Computed values

PBEsol gives W randomly substituted for Al in scandium trialuminide in Pm-3m (c = 12.0/100 per lattice site, or 16% relative to Al sites only) a root mean square deviation (RMSD) of atomic positions from the lattice sites of 0.10 angstrom and a maximum principal strain of any cell against the equal-volume ideal crystal, uncertainty up to 2 percentage points of 0.5 %.
r2SCAN predicts that N on P's site next to O on P's site in zinc-blende GaP in F-43m (charge 0, Cs symmetry, local vibrational mode: the 4th highest of 5) has a harmonic ¹⁶O → ¹⁸O isotope shift for the defect O atom of -21.4 cm^-1.
ωB97M-V/SMD//B3LYP-D4 gives the sixth transition state in the aqueous cleavage of the Si-N bond of Si(NH2)F2-N(SiH3)2 (a cluster model of silicon nitride) by HO2⁻ (keeping its O-O bond) (3 further explicit waters, etchant at 1 mol/L, associative path; at this point: Si-N breaks) a Wiberg index of the scissile Si–N bond to the leaving group of 0.22, a q_IAO(central Si) of 1.88 e and an IAO atomic charge on the departing N atom of -1.15 e.
PBEsol on r2SCAN geometries predicts that the recoil ejection of Cl from the surface of initially clean Al(111) with 3.6 Cl atoms added per nm² (Cl recoil perpendicular to and away from the surface, outermost site, 1 Cl–Al surface bond, cell area 0.83 nm², 0 K) (remark: the same calculation in r2SCAN missed its lab check on differences between elements' cohesive energies) has an E_removal (neutral Cl to infinite separation, unrelaxed) of 4.59 eV.
RPBE gives O diffusion in the fcc Au matrix, away from grain boundaries (remark: the same calculation in r2SCAN missed its lab check) an excess energy of O on a substitutional site over the most favorable O configuration there of 0.00 eV and an energy penalty for interstitial occupancy by O relative to its most stable state there of 0.05 eV.
rev-vdW-DF2 predicts that the reaction Si2Cl6* → SiCl2SiCl3* + Cl* on Si-terminated NiSi2(111) precovered with 7.8 Cl per nm² (1.15 nm² cell) (remark: the surface itself rearranges; the layer rearranges into a higher form than its reference, and a lower one may exist; the saddle is mainly another motion than the bond's breaking) has a d_TS(Si-Cl), breaking bond of 3.36 angstrom, a magnitude of the TS imaginary frequency with the slab atoms held fixed of 30 cm^-1, a net adsorbate charge at the transition state from Bader analysis of -0.65 e and a ZPVE correction to the forward barrier height of -0.03 eV.
r2SCAN gives W-site Mg in amorphous W39Si23N38 (mean value over the sites sampled) (remark: not checked against measurements; a learned potential made the glass) a site-substitution energy against elemental bulk Mg and W of -0.49 eV.
rev-vdW-DF2 predicts that the band of the antisymmetric Si-O stretch of O bonded to two Si (one mode per cell) at the reacting site before the step O-SiMe3* + SiH(NMe2)3 → O-SiH(NMe2)2* + SiMe3(NMe2) (earlier: SiMe3(NMe2) binds at O-H and loses NMe2 as HNMe2) on Q³ α-cristobalite SiO2(101) surface (4.9 SiOH nm⁻²) (in-plane cell area of 1.6 nm²) (remark: such values missed their lab check in r2SCAN+rVV10) has a harmonic frequency of 1041 cm^-1.
r2SCAN on PBEsol geometries predicts that I randomly substituted for Ir in iridium in Fm-3m (5.8 defects per 100 lattice sites) has a rough proportion of the projected density of states (PDOS) at the Fermi energy due to iridium of 98 % and a rough proportion of the projected density of states (PDOS) at the Fermi energy due to iodine of 2 %.
ωB97M-V//ωB97X-D3(BJ) gives the gas-phase dissociation As(NEtMe)2(OH)⁻ → As(NEtMe)(OH) + NEtMe⁻ (remark: not checked against measurements; the ion is at best metastable) a dissociation energy (T = 0 K) of 1.32 eV.
r2SCAN gives an ordered substitutional alloy with C occupying 1/8 of the N sites in titanium nitride in Fm-3m (neutral Ti8N7C cell of symmetry Fm-3m, in tension along [100], other stresses relaxed) a smallest titanium–nitrogen separation at maximum stress between atoms that were neighbours at zero strain of 2.06 angstrom, a maximum Ti–N bond length at peak stress (bonds as defined in the unstrained crystal) of 2.70 angstrom, a smallest titanium–carbon separation at maximum stress between atoms that were neighbours at zero strain of 2.09 angstrom and a maximum Ti–C bond length at peak stress (bonds as defined in the unstrained crystal) of 2.18 angstrom.
DD-PBE0 on HSE06 geometries predicts that the Al_Ga–Zn_Ga complex in beta-gallium(III) oxide (charge 0, spin 1/2, on the Ga site with 4 O at a mean 1.84 Å and the Ga site with 6 O at a mean 2.00 Å, about C1 symmetry, nucleus: Ga with 4 O at 1.81 to 1.91 Å, 1.91 Å from the atom with the most spin) has a C_Q(⁶⁹Ga) of 29.9 MHz and a site spin magnetisation (Voronoi-cell integration) of -0.006 electrons.
DD-PBE0 on r2SCAN geometries gives an extra Co atom in amorphous SiO2 with one OH group to six Si (mean over cells' lowest sites) (remark: not checked against measurements; the glass is a bond-switching model; charge or spin leaves the guest in some cells; an electronic state is unsure; this method may prefer other sites; inside a band) a transition level ε(3+/2+) measured from the VBM of -0.13 eV.
r2SCAN ΔSCF on r2SCAN+rVV10 geometries predicts that a C atom (bonded to 3 H and F) of intact adsorbed CH3F on amorphous HfO2 bearing 6.7 OH groups per square nanometer (adsorbate coverage of 0.84 per nm²) (remark: not checked against measurements; one small patch, and a learned potential made the glass) has a carbon 1s initial-state core-level shift relative to C bonded to 3 H and F in gaseous CH3F of 0.53 eV.
LAK with a full core hole on r2SCAN geometries predicts that an O atom (neighbours Ga at 1.93 Å (which has 5 O), Ga at 2.04 Å (5 O), In at 2.28 Å (6 O), In at 2.32 Å (6 O)) in amorphous InGaO_x (In/Ga = 1/2) (pristine, quenched model 4, 1 eV broadening, energies calibrated against the measured ZnO peak) (remark: not checked against measurements; a learned potential made the glass) has an absolute height of the 1st of 3 peaks in the oxygen K-edge absorption spectrum of 1.28 Mb, an O K-edge XAS peak cross-section (peak 2 of 3) of 0.81 Mb and an O K-edge absorption cross section at the 3rd of 3 peaks of 0.39 Mb.
RPBE on r2SCAN geometries gives Zr-site Mg in amorphous Ru50Zr50 (mean value over the sites sampled) (remark: the same calculation in r2SCAN missed its lab check; a learned potential made the glass; only 1 site gave a value; sites were chosen for an easy hop of the host's atom) a difference in vacancy-mediated diffusion activation energy from Zr self-diffusion, taken as barrier difference less vacancy binding energy of -0.13 eV.
HSE06-D3(BJ)//r2SCAN+rVV10 predicts that the reaction C2H2(g) → C2H2* (addition to dangling bonds; one C atom bonds to each site) at two top atoms that face each other across a trough (bare Ge and bare Ge) on otherwise H-covered Si(110) (1.25 nm² cell) (remark: not checked against measurements) has a ΔE_ads before reaction (negative if bound) of -0.21 eV and a reaction energy relative to the separated reactants of -2.36 eV.
rev-vdW-DF2 gives the reaction RhCp(CO)2* → Rh(CO)2* + (Cp)* on Rh(100) a d_TS(Rh-C), breaking bond of 2.49 angstrom, a magnitude of the TS imaginary frequency with the slab atoms held fixed of 49 cm^-1, a net adsorbate charge at the transition state from Bader analysis of -0.50 e and a ZPVE correction to the forward barrier height of 0.01 eV.
r2SCAN gives Na on Sr's site next to interstitial H in tetragonal SrTiO3 in I4/mcm (charge 0) a 2-atom average of the O net atomic charge (Bader) at 3.2 Å from the defect center of -1.30 e, a Bader atomic charge at a single Sr site (distance to defect centre: 3.5 Å) of 1.62 e, a Bader atomic charge at a single O site (distance to defect centre: 3.5 Å) of -1.31 e, a 2-atom average of the O net atomic charge (Bader) at 4.2 Å from the defect center of -1.30 e and a 2-atom average of the O net atomic charge (Bader) at 4.6 Å from the defect center of -1.28 e.
r2SCAN+rVV10 gives the reaction O-H* + ZnEt2 → O-ZnEt* + C2H6 (first ligand exchange) on β-Si3N4(0001) terminated with 6.0 OH and 6.0 NH groups per nm² (A = 1.50 nm² per surface cell) (remark: not checked against measurements) a ΔE_ads before reaction (negative if bound) of -0.63 eV, a reaction energy ΔE, separated reactants → separated products of -1.32 eV, an E(separated products, best site found) − E(separated reactants) of -1.39 eV, a reaction energy ΔE, separated reactants → adsorbed products (before desorption) of -1.63 eV and an energy needed to release the adsorbed product into the gas phase of 0.30 eV.
HSE06 gives Cu_Al in YAG (YAG) (lattice site of multiplicity 16 and Wyckoff letter a, bonded to 6 O, bond lengths averaging 1.92 Å) (remark: less sure for a partly filled d or f shell; the host's gap may be too narrow; this method missed its lab check) a transition level ε(+/0) measured from the VBM of 0.34 eV, a transition level ε(+/0) measured down from the CBM of 5.95 eV, a transition level ε(0/-) measured from the VBM of 2.47 eV, a transition level ε(0/-) measured down from the CBM of 3.81 eV, a transition level ε(-/2-) measured from the VBM of 5.15 eV and a transition level ε(-/2-) measured down from the CBM of 1.14 eV.
r2SCAN+rVV10 predicts that a bilayer of PtSSe (S-Pt-Se from the bottom) on ZrS2 with its upper layer shifted 7/12 of the cell's long diagonal from AbC CbA stacking (sites lettered from the bottom, anions in capitals, strained to a common lattice, AbC AcB is at 1/3) (remark: not checked against measurements) has a total energy relative to the AbC AcB stacking of 17.09 meV per unit cell, a vertical separation between the closest atomic planes of neighboring layers of 3.059 angstrom and a potential step (top vacuum minus bottom vacuum) of 616.7 mV.
LAK on r2SCAN geometries gives ZnTe (F-43m) at a substitutional Br doping level of 2.8×10²⁰ cm⁻³ (Te-site dopant fraction x = 1.56%) (periodically repeated neutral impurity, at the pure host's r2SCAN+rVV10 lattice constants, SOC not included) (remark: not checked against measurements; the sampled k-points may miss some valleys) a Fermi energy measured from the bottom of the conduction band in the dopant-free host with as many added electrons and a uniform neutralizing background of 0.395 eV.
r2SCAN ΔSCF on r2SCAN+rVV10 geometries predicts that a surface W atom (bonded to 10 W, and to Cl of the adsorbate; level with the adsorbate-free surface's top heavy atom; one of 4 alike) beside the adsorbed product of the step WCl4* → WCl3* + Cl* (earlier: WCl5 dissociates at its bond to Cl) on bare W(110) (coverage 0.88 per nm²) (remark: its lab check passed, but had no case like this; the product may have lower forms) has a W 4f7/2 core-level binding energy (CLBE, Fermi-level reference, aligned to one measured peak) of 31.21 eV, a XPS chemical shift of W 4f7/2 from the substrate component of -0.18 eV, a W 4f7/2 CLS in the initial-state approximation, relative to the substrate peak of 0.00 eV and a relaxation contribution to the W 4f7/2 chemical shift with respect to the substrate peak of -0.18 eV.
PBE0-D3(BJ)//ωB97X-D3(BJ) predicts that the gas-phase dissociative electron attachment e⁻ + SeMe(OSiMe3) → Se(OSiMe3)⁻ + CH3 (remark: not checked against measurements) has a thermochemical threshold E_th(0 K) of 0.61 eV.
r2SCAN+rVV10 gives Ca/Nb co-doped rocksalt GaN with 16.7% Ca and 8.33% Nb on the cation sites (zero stress, one Ga36Ca8Nb4N48 special quasirandom structure (SQS)) an effective coordination of Ga atoms of 4.4, a mean bond length at Ga sites of 2.033 angstrom, an effective coordination of Nb atoms of 4.8, a mean bond length at Nb sites of 2.051 angstrom, an effective coordination of Ca atoms of 5.7 and a mean bond length at Ca sites of 2.418 angstrom.
PBEsol gives zirconium dioxide in P21/c (baddeleyite-type, setting with a < b < c and β = 99°) a lattice parameter a of 5.130 angstrom, a cell length b of 5.212 angstrom, a unit cell dimension c of 5.297 angstrom and a lattice parameter β of 99.61 deg. In experiments on it, a = 5.145, b = 5.208 Å (monoclinic (baddeleyite), on the paper's own axes).
RPBE//r2SCAN+rVV10 predicts that the ligand transfer F* + B(CH3)3 → CH3* + BF(CH3)2, which hands CH3 to a top In atom (originally bonded to 6 F) on InF3(01-12) (1.17 nm² cell) (remark: not checked against measurements) has a relative energy of the most stable bound configuration found, referenced to the separated reactants of -0.35 eV and a ΔE_rxn from the most strongly bound state found to the separated products of 0.18 eV.
HSE06-D3(BJ)//r2SCAN+rVV10 gives the reaction Zn* + F* + H2O(g) → Zn(OH)* + HF(g) at a top Zn atom (originally bonded to 5 F) on ZnF2 surface with (110) orientation (surface area of 1.65 nm² per cell) (remark: not checked against measurements) a ΔE_uptake of the ligand of 0.02 eV.
optB88-vdW//rev-vdW-DF2 predicts that the Ru(0001) surface step CH3CH2OH(a) → CH3CHOH(a) + H(a) (1.9 MeCp/nm² preadsorbed) (in-plane cell area 1.59 nm²) (remark: the same calculation in rev-vdW-DF2 missed its lab check on clean surfaces' barriers; any barrier to entering the layer is left out) has an apparent activation energy relative to the gas-phase reactant of 0.17 eV.
DD-PBE0 on HSE06 geometries predicts that the In_Sn–H_i complex in rutile tin dioxide in P42/mnm (charge +1, spin 1/2, about C1 symmetry, nucleus: Sn with 6 O at 2.04 to 2.09 Å, 4.78 Å from the atom with the most spin) (remark: the isotropic part lacks core polarization) has an a_iso(¹¹⁹Sn) of 18.0 MHz and an A_dip(¹¹⁹Sn) (A∥ = A_iso + 2A_dip) of -0.93 MHz.
HSE06 on r2SCAN geometries predicts that an O atom (bonded to 1 In and 3 Zn; to 2 In and 2 Zn without the defect; 2.82 Å from the defect) at interstitial H (charge -1; as a hydroxyl; nearest metals Zn at 2.5 Å, Zn at 2.6 Å, In at 2.8 Å, Ga at 3.0 Å and In at 3.2 Å) in amorphous phase of In-Ga-Zn-O with 2:1:3 cation stoichiometry (remark: such values missed their lab check; a learned potential made the glass; it may ionize in a larger cell; metals trap two of the electrons, and in HSE06 such forms are almost never as stable as charge +1; includes a lasting rearrangement of the glass; the sign means little, as η is near 1) has an oxygen-17 quadrupolar coupling C_Q of -1.47 MHz.